Computed values

rhombohedral Co3RhSn3Ge3Te6 (space group R-3)
functional: HSE06 hybrid DFT
calculated band gap: 0.94 eV

triclinic K3TaNb2(BO3)6 (space group P-1)
functional: r2SCAN meta-GGA
calculated band gap: 3.36 eV

rhombohedral BiSe (space group R-3m)
functional: HSE06+D3
calculated band gap: 0.00 eV

orthorhombic Be2HfO4 (space group C222)
functional: HSE06 hybrid DFT
calculated band gap: 3.97 eV

tetragonal BeSnSb2 (space group P-4m2)
functional: r²SCAN+rVV10
calculated band gap: 0.00 eV

rhombohedral Co2Sn3Se3 (space group R-3)
functional: HSE06 hybrid DFT
calculated band gap: 0.93 eV

orthorhombic Ge2SeS (space group Pmc21)
functional: HSE06 hybrid DFT
calculated band gap: 1.60 eV
expt.: Ge2SeS (alloy, Pnma): band gap 1.28 eV (optical absorption)

beta-ZrI2
functional: HSE06 hybrid DFT
calculated band gap: 0.72 eV
expt.: band gap 0.1 eV (β (WTe2 type), approximate, electrical)

monoclinic CaMgMn2O4 (space group Pc)
functional: HSE06 hybrid DFT
calculated band gap: 2.62 eV

rhombohedral Tc7C (space group R-3)
functional: r2SCAN meta-GGA
calculated band gap: 0.00 eV

orthorhombic BPH4 (space group Pmmn)
functional: HSE06 hybrid DFT
calculated band gap: 6.06 eV

orthorhombic HgAlSbTe (space group Pmm2)
functional: HSE06 hybrid DFT
calculated band gap: 0.51 eV

Be2SiC2 (space group P-4m2)
functional: HSE06 hybrid DFT
calculated band gap: 1.54 eV

rhombohedral Be3Si4CN6 (space group R3)
functional: HSE06 hybrid DFT
calculated band gap: 4.37 eV

tetragonal InAl2As3 (space group P-4m2)
functional: r²SCANh
calculated band gap: 1.89 eV

monoclinic LiMgBS3 (space group Cc)
functional: HSEsol
calculated band gap: 3.71 eV

rhombohedral NaSnAs (space group R3m)
functional: HSE06+D3
calculated band gap: 0.60 eV
expt.: NaSnAs (P63mc): band gap 0.65 eV (powder, diffuse reflectance)

cubic Rh2Th2O7 (space group Fd-3m)
functional: HSE06 hybrid DFT
calculated band gap: 2.78 eV

cubic Sr2Ta2O7 (space group Fd-3m)
functional: PBE0
calculated band gap: 3.87 eV
expt.: Sr2Ta2O7 (Cmcm): band gap 4.5 eV

orthorhombic TiO(NO3)2 (space group Cmc21)
functional: HSE06 hybrid DFT
calculated band gap: 3.82 eV

cubic BaLa2O4 (space group Fd-3m)
functional: r2SCAN meta-GGA
calculated band gap: 3.95 eV

cubic KAcS2 (space group Fd-3m)
functional: HSE06 hybrid DFT
calculated band gap: 3.56 eV

K2NiF4-type Ba2SnO4
functional: DD-r²SCANH with spin-orbit coupling
calculated band gap: 5.54 eV

Cs2NdIO6 (space group Fm-3m)
functional: HSE06 hybrid DFT
remark: 4f levels left out
calculated band gap: 3.85 eV